According to hybrid DFT (HSE06), tristrontium silicate in I4/mcm has a calculated band gap of 5.6 eV.
At the r2SCAN+rVV10 level, ScSiTe₃ in P-1 shows a volume of 31 Å³/atom.
According to r2SCAN+rVV10, In₃₁Bi₂₉O (indium bismuth oxide) in Cm has a volume of 30 Å³/atom.
At the r2SCAN+rVV10 level, Cs₃TaO₃(O₂) in Pnma shows a density of 5.40 g/cm³, an energy above competing phases of 55 meV/atom and a cohesive energy of 4.95 eV/atom.
According to a learned potential, on slabs that it relaxed and DFT didn't, low-temperature orthorhombic La₂NiO₄ has a mean surface energy of the equilibrium shape, from slabs that a learned potential relaxed and DFT didn't of 1.29 J/m², a share of the equilibrium shape on its main form of face, from slabs that a learned potential relaxed and DFT didn't of 35 %, a flatness of the equilibrium shape, from slabs that a learned potential relaxed and DFT didn't of 1.02, an elongation of the equilibrium shape, from slabs that a learned potential relaxed and DFT didn't of 1.16 and a sphericity of the equilibrium shape, from slabs that a learned potential relaxed and DFT didn't of 0.95.
According to DFT (r2SCAN), SrRhGe₃ (strontium rhodium germanide) in I4mm has a formation energy of -0.6 eV/atom.
According to DFT (r2SCAN), molybdenum trioxide in P4/nmm has a formation energy of -2.0 eV/atom. Experiment gives MoO3 (molybdite, Pnma) a formation enthalpy of -745.2 kJ/mol (298 K).
At the r2SCAN+rVV10 level, the (0001) surface of GdBi6InGe4Te15 in P3 shows a surface energy of 0.1 J/m2.
According to DFT (r2SCAN), Ba8Sr7Pd(O2)16 in P1 has a magnetic moment of 0.0 μB/atom.
At the r2SCAN with independent particles and HSE06's gap, at 589 nm level, NdTiSbO₆ in P-1 (gap: HSE06, wavelength: 589, thickness: 500) (remark: 4f levels left out) shows a refractive index at 589 nm, if that lies below the direct gap of 2.05 and a birefringence at 589 nm, if that lies below the direct gap of 0.096.
At the DFT (r2SCAN) level, the (001) surface of KLiGe2O5 in P21/c shows a surface energy of 0.4 J/m2.
At the DFT (r2SCAN) level, BiAlSn₂O₈ (bismuth aluminum tin oxide) in Immm shows a shear modulus of 93 GPa and a Young's modulus of 241 GPa.
According to DFT (r2SCAN), YZr₂N₃ (yttrium zirconium nitride) in I4/mmm has a shear modulus of 159 GPa and a Young's modulus of 386 GPa.
At the r2SCAN+rVV10 level, MgZn3O4 in I-42m shows a magnetic moment of 0.0 μB/atom.
According to RPBE, the (21-2) surface of IrPt₄Cu₇Au₂Ga₂ in P2/m has an adsorption energy of C by RPBE of 2.46 eV.
According to DFT (r2SCAN), the (111) surface of intermetallic V₅Mn₂Ru in P4/mmm has a work function of 3.9 eV.
At the DFT (r2SCAN) level, MgSc₈SiS₁₀ in P-1 shows a density of 3.07 g/cm³, an energy above competing phases of 30 meV/atom, a cohesive energy of 5.41 eV/atom and a states at Fermi level of 0.26 per eV per atom.
According to DFT (r2SCAN), Cr₁₂As₂₄H in Pm (spin polarization neglected) has a volume of 15 Å³/atom.
According to r2SCAN+rVV10, the (011) surface of ordered Ga₀.₅Al₁.₅Te₃ in P1 (remark: may be polar) has a surface energy of 0.5 J/m2.
According to r2SCAN+rVV10, Ca₃AuI₅ (calcium gold iodide) in P-3m1 has a shear modulus of 8 GPa and a Young's modulus of 21 GPa.
At the r2SCAN+rVV10 level, Mg3Al4As6S8Cl2 in P-3m1 shows a shear modulus of 20 GPa and a Young's modulus of 50 GPa.
According to r2SCAN+U, lithium orthovanadate in I-43m has a volume of 8 Å³/atom. As measured, Li3VO4 (Pmn21) has a volume of 10.65 Å³/atom (diffraction).
According to DFT (r2SCAN), Ta8SbSe in P4 has a volume of 19 Å³/atom.
At the DFT (r2SCAN) level, Hf10Nb6C15 in Im-3m shows a surface energy of the lowest termination of the easiest face of 1.72 J/m² and a work function of the lowest termination of the easiest face of 3.58 eV.